First-principles data

Crystal & Symmetry & System & Method & Remark & Result & lab value \\
\hline
SnHgS2 & R3m & two-dimensional structure, 3 ML & rev-vdW-DF2 & - & cleavage energy 1.17 J/m2 & - \\
Ta5NbN6 & Cm & neutral v_Ta (site 4 of 4), supercell size: 24 atoms & DFT (PBEsol) & doubtful & D(E) averaged from about 0.4 eV below to about 0.4 eV above E_F 0.238 states/eV per atom & - \\
(001)-oriented rock-salt PbTe surface & - & d_slab = 12.9 Å & WC & - & surface energy γ 0.26 J/m2 & - \\
alpha-GeSe & Pnma & sheet, 4 layers & r2SCAN meta-GGA & - & electron affinity 3.71 eV & GeSe (Pnma): electron affinity 4.27 eV (ionisation energy less the band gap) \\
NiPS3 & C2/m & sheet, 2 layers & PBE+D3(BJ) & not the ground state & mean nearest-neighbour (NN) spacing 2.122 Å; geometric thickness (center to center of the outermost atoms) 9.248 Å; average layer-to-layer distance 6.197 Å & - \\
vacancy-ordered double perovskite Cs2SnCl6 & - & Ba_Cs, 25% Ba doping & DFT-LDA & doubtful & computed largest gap near E_F 2.006 eV & undoped Cs2SnCl6 (cubic vacancy-ordered double perovskite, Fm-3m): optical gap 3.97 eV (powder, UV-visible reflectance/absorption) \\
LaLuO3 & P21/m & - & DFT (PBE) & - & ΔE_f -3.38 eV atom⁻¹ & - \\
Pb2ZrTiO6 & Pm & F_O (next to 2 Zr), substituted fraction x = 1/18 & DFT (PBE) & - & lattice parameter along the a axis 4.384 Å; unit-cell edge length b 8.096 Å; c-axis lattice parameter 4.062 Å; avg. dopant–NN distance (2 neighbors) 2.391 Å; per-atom volume change ΔV/V_0 0.521 % & - \\
(100)-oriented TiGeO4 surface & Pmn21 & d_slab = 4.4 Å & HSEsol & - & computed energy band gap 2.50 eV & - \\
(010)-oriented InGa2PSb2 surface & Imm2 & d_slab = 8.6 Å & HSE06 hybrid DFT & - & electron affinity 3.99 eV & - \\
Hf2Sn2Se4Te3S & - & sheet & DFT (PBEsol) & doubtful & workfunction 5.46 eV & - \\
(010)-oriented CuAl3 surface & R-3m & d_slab = 4.2 Å & DFT (PBEsol) & - & surface energy γ 1.24 J/m2 & - \\
Ge4S2SeTe & Pm & two-dimensional structure, 2 ML & GLLB-SC & - & m_h* (harmonic average over directions) 0.535 m₀ & - \\
(110)-oriented ZrPtSi surface & F-43m & d_slab = 10.7 Å & rev-vdW-DF2 & - & ionization potential (IP) 4.08 eV & - \\
zinc-blende CdTe & F-43m & neutral Te vacancy, 32-atom cell, Te-rich & PET-MAD-S 1.6 (machine-learned potential) & - & ΔE_f 2.90 eV & - \\
H2ZnSiO4 & Pm & Al_Si, substituted fraction x = 1/4 & DFT (PBEsol) & doubtful: the moment doesn't fit the electron count, so bands are partly filled on this k-mesh & cell spin magnetic moment 0.640 μB; maximum atom-resolved spin moment 0.079 μB & - \\
tetragonal GeO2 & - & - & PET-MAD-S 1.6 (machine-learned potential) & - & mean atomic volume 9.3 Å³/atom & volume 9.23 Å³/atom (diffraction) \\
Sn4SiGe5 & R3m & - & GFN1-xTB (tight binding) & - & elastic stiffness coefficient c44 18.18 GPa; Poisson's ratio (Hill) 0.353; empirically predicted hardness H_V 2.901 GPa & - \\
(001)-oriented MnP-type NiGe surface & - & d_slab = 8.8 Å & DFT (PBE) & - & mean nearest-neighbour (NN) spacing 2.365 Å; distance between the top and bottom atomic planes of the slab 7.667 Å; shortest interatomic distance 2.353 Å & - \\
(010)-oriented BaN2 surface & C2/c & d_slab = 8.7 Å & r2SCAN meta-GGA & - & workfunction 1.59 eV & - \\
CdSiO3 & Cm & - & DFT (PBEsol) & - & average distance from Si to its 6 nearest neighbors 1.955 Å & - \\
(110)-oriented CsCl-type RuAl surface & - & d_slab = 10.5 Å & PET-OMat-S (machine-learned potential) & - & surface energy γ 2.11 J/m2 & - \\
Pt3CuAl8 & Cmmm & Pb_Al (next to 4 Pt), substituted fraction x = 1/16 & DFT (PBEsol) & - & D(E) averaged from about 0.4 eV below to about 0.4 eV above E_F 0.367 states/eV per atom & - \\
CsRbGe2Cl6 & Pm & - & DFT (PBE) & doubtful & m_h* (harmonic average over directions) 2.171 m₀ & - \\